Computed values

r2SCAN predicts that Ca2GaGe (space group Amm2) has a net spin moment of 0.00 μ_B/atom. r2SCAN predicts that GaInO3 II has a V/N of 11.5 Å3/atom. Experiment gives GaInO3 (P63/mmc) a volume of 11.42 Å³/atom (diffraction). r2SCAN+rVV10 with independent particles and HSE06's gap, where absorption reaches 1 per μm predicts that I2Sb2SnTe3 (space group R-3m) (remark: by direct transitions alone, 0.15 eV above the indirect gap) has a photon energy at which the absorption coefficient reaches 1 μm⁻¹ of 1.06 eV. HSE06 predicts that BaRaS2 (space group R-3m) has a theoretical minimum direct band gap of 3.28 eV, a density of 5.16 g/cm^3 and a formation energy ΔEcp relative to the most competing phases of 3 meV per atom. PBEsol predicts that Hf3ZnZr4 (space group P-6m2) has a ρ(300 K) of 136.5 μΩ-cm. r2SCAN gives CaNiN2 (space group Amm2) a ΔEf of -0.36 eV per atom. r2SCAN predicts that LiRh3Tc2 (space group Amm2) has a density of 10.40 g/cm^3, a formation energy ΔEcp relative to the most competing phases of 112 meV per atom, a cohesive energy of 5.15 eV per atom and a DOS at the Fermi level of 0.73 per eV per atom. r2SCAN gives BiCa (space group P4/mmm) a density of 6.74 g/cm^3, a formation energy ΔEcp relative to the most competing phases of 93 meV per atom, a cohesive energy of 3.03 eV per atom and a DOS at the Fermi level of 0.32 per eV per atom. r2SCAN+rVV10 predicts that I2La (space group I4/mmm) has a V/N of 36.1 Å3/atom. In the lab, it shows a volume of 35.81 Å³/atom (diffraction). r2SCAN+rVV10 predicts that CeKNaO6Te (space group R3) has a density of 4.61 g/cm^3, a formation energy ΔEcp relative to the most competing phases of 122 meV per atom and a cohesive energy of 4.76 eV per atom. DD-r2SCANH with spin-orbit coupling predicts that BeF4Sr (space group Pna2_1) has a bandgap difference (lowest direct − fundamental, DD-r2SCANH) of 0.03 eV. r2SCAN+rVV10 predicts that FMgRbS (space group I-4m2) has a ΔEf of -2.23 eV per atom.